formula  symmetry  system  theory  remark  highest Γ-point phonon frequency [cm^-1]  lab value
wurtzite CdS  P63mc  -1.5% uniaxial strain along [1-100]  HISS+SOC  without LO-TO splitting  309  CdS (F-43m): highest zone-centre phonon = 246 cm⁻¹ (film, 4.1 nm, 100 K, in situ resonant Raman)